compound & symmetry & measured & method & result \\
\hline
NbMoO4 & P1 & - & PBE+D3(BJ) & ρ$_{calc}$ 5.916 g/cc; mean nearest-neighbour (NN) spacing 2.041 Å; mean interatomic distance between niobium and its 6 nearest neighbouring atoms 2.066 Å \\
KBiPb & Imma & - & DFT (r2SCAN) & ρ$_{calc}$ 7.014 g/cc; mean nearest-neighbour (NN) spacing 3.503 Å; unit cell dimension a 6.515 Å; b 6.891 Å; unit cell dimension c 9.602 Å; mean interatomic distance between bismuth and its 6 nearest neighbouring atoms 3.398 Å \\
monoclinic Fe$_3$Co$_3$Pd$_2$PtNi$_3$ & Pm, No. 6 & - & DFT (PBEsol) & ρ$_{calc}$ 10.87 g/cc; mean nearest-neighbour (NN) spacing 2.474 Å; unit cell dimension a 6.933 Å; b 2.608 Å; unit cell dimension c 8.574 Å; conventional unit cell angle β 113.8 ° \\
orthorhombic Sc$_3$BiO$_4$Se$_2$ & Amm2, No. 38 & - & DFT (PBEsol) & ρ$_{calc}$ 6.063 g/cc; mean nearest-neighbour (NN) spacing 2.285 Å; unit cell dimension a 5.187 Å; b 5.184 Å; unit cell dimension c 11.53 Å; mean interatomic distance between bismuth and its 4 nearest neighbouring atoms 2.303 Å \\
tetragonal ordered Ba$_{0.5}$Sr$_{0.5}$Ag$_2$As$_2$ & I4$_1$/amd, No. 141 & - & DFT (PBE) & ρ$_{calc}$ 6.795 g/cc; mean nearest-neighbour (NN) spacing 2.838 Å; unit cell dimension a 6.350 Å; unit cell dimension c 23.18 Å; mean interatomic distance between barium and its 16 nearest neighbouring atoms 3.557 Å; mean interatomic distance between strontium and its 16 nearest neighbouring atoms 3.546 Å \\
triclinic ordered Sn$_{0.25}$Ge$_{0.25}$Si$_{0.5}$O$_2$ & P1, No. 1 & - & DFT (PBE) & ρ$_{calc}$ 2.830 g/cc; mean nearest-neighbour (NN) spacing 1.699 Å; unit cell dimension a 5.146 Å; b 7.003 Å; unit cell dimension c 7.063 Å; mean interatomic distance between tin and its 4 nearest neighbouring atoms 1.954 Å \\
hexagonal ordered Rb$_{0.5}$K$_{0.5}$Ba$_3$ & P$\bar{6}$m2, No. 187 & - & DFT (PBEsol) & ρ$_{calc}$ 3.129 g/cc; mean nearest-neighbour (NN) spacing 4.365 Å; unit cell dimension a 8.892 Å; unit cell dimension c 7.353 Å; mean interatomic distance between potassium and its 12 nearest neighbouring atoms 4.482 Å; mean interatomic distance between rubidium and its 12 nearest neighbouring atoms 4.485 Å \\
monoclinic Pd-Ir-Co compound Pd$_3$IrCo$_6$ & Pm, No. 6 & - & DFT (PBEsol) & ρ$_{calc}$ 11.70 g/cc; mean nearest-neighbour (NN) spacing 2.503 Å; unit cell dimension a 4.538 Å; b 2.604 Å; unit cell dimension c 10.51 Å; conventional unit cell angle β 98.40 ° \\
monoclinic ordered Sn$_{0.5}$Si$_{0.5}$O$_2$ & P2$_1$, No. 4 & - & DFT (PBEsol) & ρ$_{calc}$ 3.971 g/cc; mean nearest-neighbour (NN) spacing 1.742 Å; unit cell dimension a 5.331 Å; b 4.237 Å; unit cell dimension c 7.804 Å; conventional unit cell angle β 90.01 ° \\
tetragonal ordered Mg$_2$Si$_{0.5}$Ge$_{0.5}$ & P4/mmm, No. 123 & - & DFT (PBE) & ρ$_{calc}$ 2.525 g/cc; mean nearest-neighbour (NN) spacing 2.762 Å; mean interatomic distance between silicon and its 8 nearest neighbouring atoms 2.760 Å; mean interatomic distance between germanium and its 8 nearest neighbouring atoms 2.770 Å \\
cubic Ag$_4$SO & P$\bar{4}$3m, No. 215 & - & DFT (PBEsol) & ρ$_{calc}$ 6.370 g/cc; mean nearest-neighbour (NN) spacing 2.090 Å; mean interatomic distance between oxygen and its 4 nearest neighbouring atoms 2.052 Å; mean interatomic distance between sulfur and its 4 nearest neighbouring atoms 2.278 Å \\
orthorhombic Pd-Sn compound PdSn$_4$ & Ccce, No. 68 & a = 6.442, b = 11.445, c = 6.389 Å (diffraction, on the paper's own axes) & DFT (PBE) & ρ$_{calc}$ 7.782 g/cc; mean nearest-neighbour (NN) spacing 2.829 Å; unit cell dimension a 6.545 Å; b 11.72 Å; unit cell dimension c 6.467 Å; mean interatomic distance between palladium and its 8 nearest neighbouring atoms 2.832 Å \\